When phosphorus at the sulfur position (PS) (site 1 of 4) in WNbS2Se2 (Pm) (25% P) is calculated with r²SCAN+D3(BJ) (remark: doubtful: the cells may differ in a second way, such as a distortion that only some of them made, so their differences needn't come from the stated change), the density of states N(E) averaged over approximately E_F ± 0.4 eV is 0.452 states/eV per atom. When chlorine at the carbon position (ClC) in Nb2TaCN2 (P3m1) (1 in 4) is calculated with r2SCAN (remark: doubtful), the density of states N(E) averaged over approximately E_F ± 0.4 eV is 0.178 states/eV per atom. When the (010) facet of NiPdSi2 (Pmc2_1) (17.5 Å film) is calculated with PBEsol, the work function Φ is 4.38 eV. We ran PBE on neutral antisite niobium on the tantalum sublattice (NbTa) (site 2 of 2) in ordered Ta0.5Nb0.5N (Pmm2) (24-atom cell, from the pure elements) (remark: doubtful: it includes the strain energy of another functional's geometry) and found that its formation energy E_f is -0.02 eV. We ran PBE on the (110) facet of ZnLiN (F-43m) (5.2 Å film) and found that its CBM depth below vacuum is 3.44 eV. We ran LDA on BiPt2La2Sb (P-4m2) and found that its theoretical band gap E_g is 0.00 eV. We ran PET-MAD-S 1.6+D3(BJ) (machine-learned potential) on a neutral As vacancy in Al4PAs2Sb (P-42m) (64-atom cell, from the pure elements) and found that its formation energy E_f is 3.53 eV. We ran SevenNet-l3i5 (machine-learned potential) on Nb2Zr2SrBa2O12 (R-3m) and found that its volume is 14.9 Å^3/atom. When the (11-20) surface of 2H-SiC (P63mc) (4.6 Å film, hydrogen-capped) is calculated with PBEsol (remark: doubtful: it includes the strain energy of another functional's geometry), the surface formation energy with respect to the bulk and H2 molecules is -0.004 J/m^2. When copper at the magnesium position (CuMg) in perovskite MgKF3 (1 in 8) is calculated with PBEsol+U+D3, the net spin magnetic moment per cell is 1 μ_B and the largest local magnetic moment (spin contribution) is 0.749 μ_B. We ran RPBE+D3 on the (11-20) facet of ordered Mg0.5Cd0.5S0.5Se0.5 (P3m1) (8.3 Å film) and found that its theoretical direct gap E_g,dir is 2.300 eV. We ran PBE+D3(BJ) on SnHfS4 (C2/m) and found that its a-axis length is 13.12 angstrom, its b lattice parameter is 3.627 angstrom, its unit cell dimension c is 6.364 angstrom, its theoretical density is 5.276 g/cm3, its mean nearest-neighbour distance is 2.551 angstrom and its angle between the a and c axes of the conventional cell is 117.8 degrees. We ran PBE+D3(BJ) on a 2D form of NbS2Cl2 (C2/m) (2 layers) and found that its energy of cleavage is 0.29 J/m^2. We ran PBEsol on a neutral Si-on-Sn antisite in Si3Ge2Sn (P3m1) (24-atom cell) and found that its mean outward relaxation of the nearest neighbours around the defect is -0.158 angstrom and its largest displacement magnitude among host-lattice atoms is 0.194 angstrom. We ran LDA on the (101) surface of WGe2 (I4/mmm) (9.3 Å film) (remark: doubtful: it includes the strain energy of another functional's geometry) and found that its surface energy is 1.84 J/m^2. We ran LDA on ordered Cd0.25Mg0.25Zn0.5O (Amm2) and found that its average electron effective mass is 0.18 m0. We ran PBEsol on ordered AlAs0.75P0.25 (P-43m) and found that its volume is 22.3 Å^3/atom. We ran r2SCAN on a neutral silicon-site vacancy (VSi) (site 5 of 5) in ordered Si2.5Ge0.5N4 (Pm) (28-atom cell) and found that its net spin magnetic moment per cell is 4 μ_B and its largest local magnetic moment (spin contribution) is 0.730 μ_B. When Al2CO (R3m) is calculated with PBEsol, the modulus of rigidity (Hill average) is 60.86 GPa, the Young's modulus (Voigt–Reuss–Hill average) is 160.7 GPa, the elastic constant C11 is 278.3 GPa, the elastic constant C12 is 141.9 GPa, the elastic constant C13 is 72.24 GPa and the elastic constant C33 is 233.1 GPa. When a neutral N vacancy in Nb2CN (Imm2) (32-atom cell) is calculated with PBE, the density of states N(E) averaged over approximately E_F ± 0.4 eV is 0.490 states/eV per atom. When the (100) facet of ordered Hf0.5Ti0.5O2 (P-42_1m) (9.3 Å film) is calculated with CHGNet 0.3.0 (machine-learned potential), the surface energy is 0.76 J/m^2. When a 2D form of Ga4In7AlTe2Se10 is calculated with PET-OMat-S (machine-learned potential), the enthalpy of mixing from the two-dimensional end members In4Ga2TeSe5 and Al4Ga2TeSe5 of the same structure type is -0.492 meV per atom. We ran SevenNet-0 (machine-learned potential) on ordered Na0.75Li0.25TaO3 (R32) and found that its modulus of rigidity (Hill average) is 66.70 GPa, its Young's modulus (Voigt–Reuss–Hill average) is 170.9 GPa, its highest zone-center phonon frequency of the computed cell is 913.2 cm⁻¹, its energy of mixing ΔE_mix (reference states: LiTaO3 and NaTaO3, both in space group R-3c) is 11.66 meV per atom, its isotropic Poisson ratio (VRH) is 0.281 and its polycrystalline P-wave velocity is 5.638 km s⁻¹. We ran PBE on GaBSb2 (R3m) and found that its density of states N(E) averaged over approximately E_F ± 0.2 eV is 0.058 states/eV per atom. When the (100) facet of Ni2Pd3Co (C2/m) (6.4 Å film) is calculated with LDA, the net spin moment is 0.74 Bohr magnetons per atom. When a sheet of BSb (Fmm2) (2 layers) is calculated with rev-vdW-DF2 (remark: doubtful: the cell's symmetry or starting geometry may have kept it from a lower structure), the thickness between the outermost atoms is 3.985 angstrom and the average layer-to-layer distance is 3.983 angstrom. When the (001) surface of IrO2 (P42/mnm) (7.9 Å film) is calculated with MACE-MPA-0 (machine-learned potential), the surface energy is 2.23 J/m^2. When a 2D form of PtSn2SSe5 (Cm) (2 layers) is calculated with PBE+D3(BJ) (remark: doubtful), the CBM depth below vacuum is 4.58 eV. We ran PBEsol on the (110) facet of CsCl-type OsTi (13.0 Å film) and found that its mean nearest-neighbour distance is 2.603 angstrom, its height difference between the highest and lowest nuclei in the film is 10.87 angstrom and its minimum atomic pair distance r_min is 2.521 angstrom. As measured, unstrained WSe2 (2H, P63/mmc) has a band gap of 1.3 eV (time-resolved ARPES). When WSe2 (P6_3/mmc) (under -4.5% of biaxial strain in the (0001) plane) is calculated with LDA, the theoretical widest band gap in the vicinity of the Fermi level is 0.825 eV and the theoretical highest occupied to lowest unoccupied eigenvalue gap is 0.825 eV. We ran PBE on neutral interstitial tin (Sn_i) in ordered Cd0.5Zn0.5Sn0.5Ge0.5O3 (R3) (40-atom cell, from the pure elements) and found that its formation energy E_f is 2.93 eV. When the (100) facet of SnAl3 (I4/mmm) (6.4 Å film) is calculated with revPBE+SOC, the work function Φ is 4.12 eV.